Simulation summary

Q: What does LAK give for monoclinic HfGeSi2O8 [P2] (keeping the HfSnSi2O8 lattice)?
A: The calculated band gap is 4.0 eV.

Task: estimate the PBE0@PBE result for orthorhombic Ba2PbO4 [Pbam].
Answer: calculated band gap 3.3 eV
Experiment gives Ba2PbO4 (I4/mmm) an optical gap of 1.45 eV (from a Tauc plot, at an unstated temperature, by diffuse reflectance, on a powder).